PBEsol with the coupling to phonons predicts that ZrCu4Ag [F-43m, no. 216] has an electronic specific heat coefficient γ of 14.32 mJ/(mol K²).
DFT (r2SCAN) gives Li2NiGe [F-43m, no. 216] a volume of 12.1 Å³ per atom.
r2SCAN+rVV10 predicts that Cs2AgInP2 [Ibam, no. 72] has a heat of formation of -0.46 eV per atom.
r2SCAN+rVV10 predicts that RbW4S8 [P-1] has a root-mean-square band velocity at EF of 4.43 10⁵ m/s, an electron mean free path–resistivity product λρ_0 of 89.2 10⁻¹⁶ Ω m², a ħω_p (max) of 2.70 eV and a plasma frequency ratio (largest/intermediate) of 7.1.
r2SCAN+rVV10 gives anorpiment (As2S3) a volume of 24.7 Å³ per atom. Experimentally, As2S3 (P-1) has a volume of 24.42 Å³/atom (diffraction).
DFT (r2SCAN) predicts that La3CuGeS7 [P6_3, no. 173] has an optical dielectric constant of 6.72, a minimum optical phonon frequency at q = 0 of 52 cm^-1, a highest phonon frequency at Γ with the non-analytical term correction of 429 cm^-1 and an average frequency ω_avg of the polar lattice vibrations of 122 cm^-1.
DFT (r2SCAN) gives Ga3AlO6 [R3] a heat of formation of -2.37 eV per atom.
r2SCAN+rVV10 with independent particles and HSE06's gap gives tetragonal CsSnI3 an independent-particle electronic dielectric constant of 7.15, a polarization anisotropy of the absorption onset of 0.32 eV and an α(589 nm) of 18.82 per μm.
DFT (PBE) gives KICl2 [R-3m, no. 166] a calculated smallest direct gap of 1.72 eV.
DFT (LDA) gives LaGeSi [P-6m2, no. 187] a net magnetization of 0.00 μB per atom.
DFT (r2SCAN) gives CsBi3Se5 [Pnma] an optical dielectric constant of 10.66.
DFT (r2SCAN) predicts that AgNbSiO5 [Cc] has an electronic part of the relative permittivity at the r²SCAN level of 4.25.